{"compound": "hexagonal CaPt₂Al₉", "space_group": "P6/mmm, no. 191", "system": "+1% (0001) biaxial strain", "method": "DFT (PBE)", "remark": "doubtful", "average DOS within approximately ±0.4 eV of the Fermi level [states/eV per atom]": 0.352}
{"compound": "monoclinic Zr₂WTiSi₄", "space_group": "Pm, no. 6", "system": "uniaxially strained by -0.8% along [100]", "method": "r2SCAN meta-GGA", "average DOS within approximately ±0.2 eV of the Fermi level [states/eV per atom]": 0.481, "energy relative to the unstrained structure [meV/atom]": 0.961, "uniaxial stress (+ tensile, − compressive) [GPa]": -2.281}
{"compound": "hexagonal SrAu₂", "space_group": "P6/mmm, no. 191", "method": "PBE+D3(BJ)", "remark": "without LO-TO splitting", "highest phonon wavenumber at q = 0 (without LO–TO splitting) [cm-1]": 128}
{"compound": "In2GaAlS5O", "space_group": "Cm", "system": "-3.6% uniaxial strain along [010], other dimensions held", "method": "mBJ", "theoretical smallest valence-to-conduction band gap at the same k-point [eV]": 1.587}
{"compound": "indium(III) nitride (InN)", "system": "-0.75% (101̄0) biaxial strain", "method": "PET-MAD-S 1.6+D3(BJ) (machine-learned potential)", "average volume per atom [Å3/atom]": 15, "lab value": "unstrained InN (P63mc): volume 15.39 Å³/atom (diffraction)"}
{"compound": "beta-trisilicon tetranitride", "system": "initialized in the P63 phase", "method": "DFT-LDA", "enthalpy of formation [eV/atom]": -1.4, "lab value": "formation enthalpy -828 kJ/mol (powder, 298.15 K, fluorine combustion calorimetry)"}
{"compound": "rhombohedral Li₈MnO₆", "space_group": "R3̄, no. 148", "method": "PBE+U", "magnetization M [μB/atom]": 0.2}
{"compound": "tetragonal In₅GaAs₆", "space_group": "P4̄m2, no. 115", "system": "at 1 gigapascals", "method": "SCAN", "remark": "doubtful: the gap is so narrow that the bands may be crossed or inverted", "theoretical bandgap [eV]": 0.1}
{"compound": "monoclinic ordered ZnGa₀.₅Al₁.₅O₄", "space_group": "Cm, no. 8", "system": "-1.5% (001) biaxial strain", "method": "MACE-MPA-0+D3(BJ) (machine-learned potential)", "average volume per atom [Å3/atom]": 10}
{"compound": "beta-quartz germanium oxide", "method": "rigid-ion Morse (force field)", "average volume per atom [Å3/atom]": 17, "lab value": "GeO2 (P42/mnm): volume 9.26 Å³/atom (diffraction)"}
{"compound": "molybdenum(IV) sulfide (MoS₂)", "system": "nanosheet, isotropic in-plane strain of +1.6%", "method": "LDA (VWN)", "theoretical bandgap [eV]": 1.5}
{"compound": "tetragonal GeZr₄O₁₀", "space_group": "I4/mmm, no. 139", "method": "DFT (PBEsol)", "cell length a [Å]": 3.551, "unit-cell parameter c [Å]": 25.13, "ρ [g cm⁻³]": 6.261, "mean nearest-neighbour distance [Å]": 2.168, "shortest center-to-vertex distance in the O coordination polyhedron [Å]": 2.138, "maximum distance from O to its first-shell neighbors [Å]": 2.550}
{"compound": "Ti3Ni3Ge2Si", "space_group": "P-6", "method": "optB88-vdW", "average DOS within approximately ±0.2 eV of the Fermi level [states/eV per atom]": 0.641}
{"compound": "MgCd5S3Se3", "space_group": "P3m1", "method": "SevenNet-0 (machine-learned potential)", "stiffness matrix element C44 [GPa]": 13.09}
{"compound": "Cd3Zn4S4Se3", "space_group": "R3m", "method": "SevenNet-l3i5+D3(BJ) (machine-learned potential)", "modulus of rigidity (Hill average) [GPa]": 15.73, "VRH-averaged elastic modulus E [GPa]": 43.54, "stiffness matrix element C11 [GPa]": 86.93, "stiffness matrix element C12 [GPa]": 49.32, "stiffness matrix element C13 [GPa]": 44.84, "stiffness matrix element C33 [GPa]": 110.8}
{"compound": "monoclinic Ru₂Mo", "space_group": "C2/c, no. 15", "method": "DFT (PBE)", "⟨d⟩ from the Mo site to its 12 NNs [Å]": 2.735}
{"compound": "c-boron monophosphide", "system": "-2.4% (110) biaxial strain", "method": "DFT (PBEsol)", "remark": "without LO-TO splitting", "highest phonon wavenumber at q = 0 (without LO–TO splitting) [cm-1]": 858, "lab value": "unstrained BP (zinc blende, F-43m): highest zone-centre phonon 794 cm⁻¹ (300 K, Raman scattering)"}
{"compound": "orthorhombic LaBCO (Ba₂LaCu₃O₇)", "space_group": "Pmmm, no. 47", "method": "DFT (PBE)", "average volume per atom [Å3/atom]": 14}
{"compound": "tetragonal MnFe₃Pd₄", "space_group": "I4/mmm, no. 139", "method": "WC", "magnetization M [μB/atom]": 1.8}
{"compound": "monoclinic TaW₂Mo", "space_group": "C2/m, no. 12", "system": "ordered, space group C2/m, 67% unlike pairs", "method": "EAM (force field)", "aggregate shear-wave velocity VS [km s⁻¹]": 2.730, "Debye temperature from elastic constants [K]": 358.3}
{"compound": "orthorhombic CsInBrF₂", "space_group": "Imm2, no. 44", "method": "DFT (PBE)", "average volume per atom [Å3/atom]": 28}
{"compound": "trigonal As₃Ga₃N₄Sb₂", "space_group": "P3m1, no. 156", "system": "at 3 gigapascals", "method": "r2SCAN meta-GGA", "average DOS within approximately ±0.4 eV of the Fermi level [states/eV per atom]": 0.320}
{"compound": "TaNbC2", "space_group": "P-6", "system": "on the lattice of TaNbN2", "method": "r2SCAN meta-GGA", "theoretical bandgap [eV]": 0.0}
{"compound": "monoclinic RhAgCu₄", "space_group": "Cm, no. 8", "system": "cell parameters taken from NiAgCu₄", "method": "DFT (PBE)", "mean nearest-neighbour distance [Å]": 2.541, "⟨d⟩ from the Rh site to its 12 NNs [Å]": 2.640}